DFT results

crystal & space group & system & theory & remark & volume [Å³/atom] & experiment \\
\hline
LaHfAs & P4/nmm & - & DFT-PBEsol & - & 23.6 & - \\
PdBa & P6_3/mmc & - & r2SCAN+rVV10 & - & 30.4 & - \\
glaserite-type V2ScK3O8 & - & - & PET-MAD-S 1.6+D3(BJ) (machine-learned potential) & - & 15.0 & volume 15.36 Å³/atom (293 K, diffraction) \\
Al3BN2P2 & P-4m2 & - & DFT-PBEsol & - & 12.8 & - \\
iridium monosilicide & P4/nmm & - & MS1 & - & 13.7 & IrSi (Pnma): volume 13.99 Å³/atom (diffraction) \\
NaNCO & Cmcm & - & DFT-PBEsol & - & 14.4 & - \\
Bi3Sr2 & Immm & - & hybrid DFT (HSE06) & - & 35.5 & Bi3Sr2 (Pnna): volume 35.03 Å³/atom (diffraction) \\
InSc2LaN & P4/mmm & - & r2SCAN+D3(BJ)-ATM & - & 20.9 & - \\
CaMgTe2 & P4/mmm & - & DFT (LDA) & - & 27.7 & - \\
monoclinic HfO2 & P21/c & at 6 GPa & PET-MAD-S 1.6 (machine-learned potential) & - & 11.2 & HfO2 (P21/c) at ambient pressure: volume 11.53 Å³/atom (diffraction) \\
RbKHgTe & F-43m & - & hybrid DFT (HSE06) & - & 39.1 & - \\
GeSi2C2Sn & I-4m2 & - & DFT-PBEsol & - & 15.3 & - \\
Zr4PdAu & Cmmm & - & EAM (force field) & - & 21.6 & - \\
AuScY & I4mm & - & DFT-PBEsol & - & 23.2 & - \\
Y2MgTe4 & R-3m & - & DFT (LDA) & - & 30.2 & - \\
Sn2CdPb3Te6 & Amm2 & - & MS-PBEl & - & 32.6 & - \\
SnSrBa & F-43m & - & PET-OMat-S (machine-learned potential) & - & 46.8 & - \\
Pb4Mg3S7 & R-3m & +2.25% uniaxial strain parallel to [0001] & DFT-PBEsol & - & 22.2 & - \\
Zn2Cu4HfMg & P4/mmm & - & DFT (r2SCAN) & - & 14.1 & - \\
LaAgMgCa & Imm2 & - & hybrid DFT (HSE06) & - & 29.1 & - \\
ZnPtHfMg & F-43m & at p = 5 GPa & DFT (r2SCAN) & - & 16.3 & - \\
AgY2Ga & Fm-3m & - & DFT (r2SCAN) & - & 23.4 & - \\
V2Rb2Br5Cl & Amm2 & - & HSE03 & not the ground state & 31.4 & - \\
DyNaS2 & R-3m & biaxially strained by +2% in the (11-20) plane & DFT-PBEsol & - & 22.7 & - \\
Pt2CaBP & I4mm & - & optB86b-vdW & - & 14.9 & - \\
SnCuTa & P6_3/mmc & - & DFT (LDA) & - & 16.2 & - \\
HgCaO2 & R-3m & - & DFT (r2SCAN) & - & 17.5 & - \\
Li6AsBi & P-6m2 & - & DFT-PBEsol & - & 18.1 & - \\
2H-MoTe2 & P63/mmc & +0.5% uniaxial strain along [11-20] & r2SCAN+rVV10 & - & 25.9 & unstrained MoTe2 (P63/mmc): volume 24.96 Å³/atom (diffraction) \\
ZrYSb & P4/nmm & - & DFT (r2SCAN) & - & 25.5 & - \\
Ga2PAs & Pmc2_1 & - & DFT-PBEsol & - & 21.3 & - \\
Al3GaP2As2 & Pmm2 & at p = 4.5 GPa & GFN1-xTB (tight binding) & - & 20.6 & - \\